Formula	Symmetry	System	experiment	Theory	Remark	Result
Ba₂TiRuO₆	Amm2, no. 38	-	-	GGA-PBE	-	V/N 13.0 Å³ per atom
tungsten	P6₃/mmc, no. 194	-	-	PW91	-	D(E) averaged from about 0.2 eV below to about 0.2 eV above EF 1.012 states/eV per atom
orthorhombic tridymite (SiO2)	C2221	-0.75% uniaxial strain along [100]	-	PET-MAD-S 1.6 (machine-learned potential)	-	E(ε) − E(0) 0.262 meV atom⁻¹; uniaxial stress (tension positive) -0.744 GPa
aluminum antimonide	Pa3̄, no. 205	-	AlSb (F-43m): volume = 28.86 Å³/atom (diffraction)	PET-OMat-S (machine-learned potential)	-	V/N 27.5 Å³ per atom
Mo₂Se₃Te	P3m1, no. 156	+1.5% strain applied along the [0001] axis	Mo2Se3Te (alloy, P63/mmc): optical gap = 1.42 eV (1 layer, photoluminescence peak)	DFT-LDA	-	theoretical smallest direct gap 1.107 eV
Rh₃O₄	Fd3̄m, no. 227	-	-	PET-OMat-S (machine-learned potential)	-	V/N 12.0 Å³ per atom
mercury telluride	I4̄m2, no. 119	-	HgTe (4-coordinated): bulk modulus = 42.3 GPa	GGA-PBEsol	-	bulk modulus B 42 GPa
ZrSeTe	R3m, no. 160	-	-	WC	-	avg. Fermi velocity vF 2.261 10⁵ m/s
LiZnSb	P4/nmm	-	-	r²SCAN	-	theoretical band gap 0.00 eV
In₄C₂Ge	R3m, no. 160	pressure: 2 GPa	-	DFT-LDA	-	D(E) averaged from about 0.2 eV below to about 0.2 eV above EF 0.323 states/eV per atom
Ga2AlN3	P3m1	-1.5% uniaxial strain along [11-20]	Ga2AlN3 (alloy, P63mc): band gap = 4.09 eV (film, photoluminescence peak)	B3LYP	-	theoretical band gap 4.26 eV
CrFe2P	I-4	-	-	GGA-PBE	-	magnetization M 0.71 μB per atom
rock salt lithium chloride	Fm3̄m, no. 225	(001) biaxial strain, ε∥ = +2%, ε⊥ = 0	-	r²SCAN	doubtful	hole eff. mass (directional harmonic avg.) 1.197 m0
LiGaF₄	R3̄m, no. 166	-	-	DFT-LDA	-	theoretical smallest direct gap 4.426 eV
NbTi3O8	P2/m	-	-	optB86b-vdW	doubtful: it includes the strain energy of another functional's geometry	E_form -3.10 eV/atom
beta-iron monoboride	Pnma, no. 62	-	ordered moment = 1.1 μB (for Fe, 4 K, magnetisation)	GGA-PBEsol	-	DOS spin polarization near EF -76.28 %; maximum local spin moment 1.178 μB
Ti₂N₂O	Cmc2₁, no. 36	-	-	LDA+U	doubtful	hole eff. mass (directional harmonic avg.) 2.141 m0
Si₆C₅Ge	P3m1, no. 156	-	-	r2SCAN+rVV10	-	D(E) averaged from about 0.4 eV below to about 0.4 eV above EF 0.128 states/eV per atom
Ga4TeSe3	P3m1	-3% biaxial strain in the (0001) plane, other dimensions held	-	PBE+D3(BJ)	-	⟨dNN⟩ 2.462 Å; shortest Se–X distance (X in the first shell) 2.462 Å; d_max from Se to its first coordination shell 2.465 Å
TaNbC₂	P6̄m2, no. 187	-	-	r²SCAN	without LO-TO splitting	highest-frequency Γ mode without LO–TO splitting 681 cm^-1
ReMoS₂Te₂	P3m1, no. 156	(0001) biaxial strain, ε = -2%	-	DFT-LDA	-	D(E) averaged from about 0.2 eV below to about 0.2 eV above EF 0.386 states/eV per atom
hafnium germanate	Cmmm, no. 65	(001) biaxial strain, ε = +2%	-	GW (G₀W₀@PBE)	-	theoretical band gap 3.41 eV
YbNiSb half-Heusler	-	(001) biaxial strain, ε = +2.4%	-	SevenNet-l3i5 (machine-learned potential)	-	E(ε) − E(0) 10.70 meV atom⁻¹; average in-plane normal stress (+ tensile, − compressive) 3.221 GPa
LiRhSc₂	Fm3̄m, no. 225	-	-	PET-OMAD-S (machine-learned potential)	-	polycrystalline P-wave velocity 5.042 km s⁻¹; transverse sound velocity vt of the polycrystalline aggregate 2.351 km s⁻¹; elastic-constant Debye temperature TD 306.8 K